{"formula": "hcp indium metal", "measured": "In (I4/mmm): volume 26.02 Å³/atom (diffraction)", "xc": "hybrid DFT (HSE06)", "mean atomic volume [Å³ per atom]": 26.3}
{"formula": "TaPd3", "sg": "Fmmm", "measured": "TaPd3 (I4/mmm): volume 15.01 Å³/atom (diffraction)", "xc": "hybrid DFT (HSE06)", "mean atomic volume [Å³ per atom]": 15.1}
{"formula": "NaMg2AlS4", "sg": "I-42m", "xc": "PET-MAD-S 1.6 (machine-learned potential)", "mean atomic volume [Å³ per atom]": 22.8}
{"formula": "monoclinic AlIn3Se8", "sg": "Cm", "xc": "rVV10", "mean atomic volume [Å³ per atom]": 26.2}